PrC6N9 (Cmcm): calculated and measured properties

Volume
- calculated, r2SCAN: 14.79 Å³/atom
- lab: 14.39 Å³/atom (diffraction)